First-principles data

compound, symmetry, system, theory, remark, result, observed
zircon dysprosium orthovanadate, -, -, DFT-r2SCAN, -, magnetic moment 0.83 μ_B/atom, -
Sc4Ag2ZnGa, "R-3m, rhombohedral", "(11-20)-oriented surface, 11.8 Å film", HISS, doubtful: it includes the strain energy of another functional's geometry, surface formation energy 1.37 J m-2, -
Mg5Zn3O8, "Pm, monoclinic", -, DFT-HSE06, -, computed electronic band gap 3.96 eV, -
Ni2AlP, P21/c, "(010) surface, 8.2 Å film", DFT-r2SCAN, -, N(E) within ~0.2 eV of E_F 0.494 states/eV per atom, -
scandium sesquitelluride (Sc2Te3), "R-3, rhombohedral", -, SevenNet-l3i5 (machine-learned potential), -, Hill-averaged shear modulus G_H 17.17 GPa; aggregate Young's modulus Y (VRH) 43.10 GPa; stiffness matrix element C11 53.00 GPa; stiffness matrix element C12 19.51 GPa; stiffness matrix element C13 18.36 GPa; stiffness matrix element C33 46.15 GPa, -
Sc2RuCo, Fm-3m, -, HSE12s, -, N(E) within ~0.2 eV of E_F 0.462 states/eV per atom; ⟨v_F⟩ 6.927 10⁵ m/s, -
SrAgVO4, "P21/m, monoclinic", "neutral missing Ag atom (Va_Ag), 28-atom cell", rMS-RPBEl, -, computed largest E_g near the Fermi energy 2.766 eV; computed highest occupied to lowest unoccupied eigenvalue gap 0.015 eV, -
Au14ZnIn, "P4/mmm, tetragonal", "Ag incorporated on the Au sublattice (Ag_Au) (site 2 of 5), 1 in 28", r2SCAN+SOC, doubtful: it includes the strain energy of another functional's geometry, substitutional energy -0.23 eV, -
YPt2Ge, P63/mmc, -, HSEsol, -, N(E) within ~0.4 eV of E_F 0.278 states/eV per atom, -
Y2Sb, I4/mmm, -, DFT-HSE06, -, N(E) within ~0.2 eV of E_F 0.947 states/eV per atom, -
Zr2Ni2Ag, "P4/mbm, tetragonal", -, r2SCAN-L, -, N(E) within ~0.4 eV of E_F 0.765 states/eV per atom, -
La3Ni2Si3, Cmcm, -, MACE-MPA-0 (machine-learned potential), -, formation energy per atom -0.72 eV atom⁻¹, -
Zr3PdNi3As4, "Pm, monoclinic", "neutral Pd antisite on the Ni site (Pd_Ni) (11-fold site), 33-atom cell", DFT-r2SCAN, -, N(E) within ~0.4 eV of E_F 0.336 states/eV per atom, -
BaZn2Bi2, I4/mmm, -, r2SCAN+D3(BJ)-ATM, -, formation energy per atom -0.45 eV atom⁻¹, -
MgZn4Se4Te, "Imm2, orthorhombic", -, PET-OMat-S (machine-learned potential), -, average volume per atom 25.4 Å³/atom, -
CuGeF6, "P-1, triclinic", "neutral missing F atom (V_F) (site 2 of 3), 32-atom cell", DFT-r2SCAN, -, mean outward relaxation of the nearest neighbours around the defect 0.137 Å; largest host-atom relaxation distance 0.498 Å, -
NbFe4B2, "Cmmm, orthorhombic", "(100)-oriented surface, 5.0 Å film", PBEsol+DMFT, -, maximum dynamically screened moment of a d shell in the paramagnetic state 1.798 Bohr magnetons; instantaneous d-shell moment (maximum over sites) 2.353 Bohr magnetons, -
Pd3AgCu2, P-3m1, "(10-10) surface, 4.7 Å film", DFT-PBEsol, -, surface formation energy 1.81 J m-2, -
SrGa6, "P4/mmm, tetragonal", "neutral B interstitial (B_i), 28-atom cell, Ga-rich", DFT-HSE06, doubtful: it includes the strain energy of another functional's geometry, E_form 3.55 eV, -
BaMgF4, Cmc21, -, DFT-r2SCAN, -, formation energy per atom -4.02 eV atom⁻¹, -
Ru5Sn7, I4mm, -, vdW-DF3-opt1, "doubtful: the average over energy may be far from the value at the Fermi level itself, and can even change the other way", N(E) within ~0.4 eV of E_F 0.718 states/eV per atom, -
ZrAuCu, "P-6m2, hexagonal", "(11-20)-oriented surface, 8.9 Å film", DFT-HSE06, -, computed electronic band gap 0.00 eV, -
IrCoCuAl, "F-43m, cubic", "(110)-oriented surface, 8.2 Å film", optPBE-vdW, -, N(E) within ~0.2 eV of E_F 1.064 states/eV per atom; spin polarization near the Fermi level -57.48 %; maximum local spin moment 1.520 Bohr magnetons, -
Sr3Rh8B6, "Fmmm, orthorhombic", "N incorporated on the B sublattice (N_B) (5-fold site), 1 in 12", DFT-HSE06, -, N(E) within ~0.4 eV of E_F 0.183 states/eV per atom, -
wurtzite-derived Zn2PN3, -, "Pt incorporated on the Zn sublattice (Pt_Zn), 1 in 12", DFT-HSE06, -, substitutional energy 4.07 eV, -
LuAuAl, "P31m, trigonal", "Zn incorporated on the Al sublattice (Zn_Al), 1 in 9", DFT-HSE06, doubtful: it includes the strain energy of another functional's geometry, substitutional energy 0.52 eV, -
germanium oxide (GeO2), "Pnma, orthorhombic", -, DD-r2SCANH, -, computed largest E_g near the Fermi energy 6.253 eV; computed highest occupied to lowest unoccupied eigenvalue gap 6.253 eV, "GeO2 (rutile, P42/mnm): band gap 4.68 eV (10 K, optical absorption)"
Ga3AlP2As2, "Amm2, orthorhombic", "neutral missing P atom (V_P) (next to 4 Ga), 32-atom cell", DFT-HSE06, -, computed largest E_g near the Fermi energy 0.898 eV; computed highest occupied to lowest unoccupied eigenvalue gap 0.000 eV, -
MnTe2S6, "C2/m, monoclinic", "neutral F interstitial (F_i), 27-atom cell", r2SCAN+rVV10, -, computed largest E_g near the Fermi energy 0.369 eV; computed highest occupied to lowest unoccupied eigenvalue gap 0.369 eV, -
Mg3Ga2Al, -, "(010) film, about 7 Å thick ({001} on the underlying tetragonal axes), with In for the outermost Mg", HSE12+SOC, -, computed electronic band gap 0.00 eV, -
Sr2Ag3Zn, "Fmmm, orthorhombic", "Ga incorporated on the Zn sublattice (Ga_Zn), 1 in 6", SOGGA, doubtful: it includes the strain energy of another functional's geometry, substitutional energy -0.29 eV, -
Ti2MoRh9, "P4/mmm, tetragonal", "neutral missing Ti atom (V_Ti), 48-atom cell, from the pure elements", PET-OMat-S (machine-learned potential), -, E_form 4.32 eV, -